Compound, Symmetry, Case, experimental value, Theory, Calculated band gap [eV]
wurtzite gallium(III) antimonide, P63mc, -1% equibiaxial strain in (0001), "GaSb (P63mc): band gap = 0.84 eV (nanostructure, monochromated valence EELS onset)", PBE0, 1.57
cubic barium zirconium oxide, Pm-3m, -, band gap = 5.3 eV (cubic perovskite), GW (G0W0@PBE), 4.61
SnSiO4, C2, -, -, WC, 2.86
Cd2SSe, P-4m2, -3.6% biaxial strain in the (001) plane, -, PBE+rVV10L, 0.58
Cd4SSeTe2, P3m1, -, -, LDA, 0.00
ZnCdMn2O4, P4/mmm, cell parameters taken from Mg2CdZnO4, -, LDA, 0.00
zinc-blende BP, F-43m, -1.5% biaxial strain in the (111) plane, "unstrained BP (zinc blende, F-43m): band gap = 2.0 eV", PBE0, 2.58
VWN2, Imm2, +0.8% uniaxial strain along [001], -, PBE, 0.00
cubic BaTiO3, Pm-3m, -2.4% uniaxial strain along [110], "unstrained BaTiO3 (Pm-3m): band gap = 3.41 eV (thermal gap from high-temperature equilibrium conductivity (above 600 C), conductivity minimum vs PO2)", GW (G0W0@PBE), 2.96
Sn2CuAu, Pnnm, "uniaxially strained by +2% along [001], zero transverse strain", -, LDA, 0.00
VHfSe4, P-3m1, "(0001) biaxial strain, ε∥ = +2%, ε⊥ = 0", -, PBE, 0.00
w-boron nitride, P63mc, -2% axial strain in the [11-20] direction, unstrained BN (phase not stated): band gap = 5.9 eV (298 K), HSE06@PBE, 6.40
CrMoO6, Amm2, -, -, vdW-DF-cx, 1.36
ZrHfBa2O6, P4/mmm, -1.5% axial strain in the [110] direction, -, WC, 3.22
RuTiCa2O6, I4/m, cell parameters taken from Sr2TiRuO6, -, HSE06, 0.00
AlFeO3, R-3, -, -, LDA, 0.91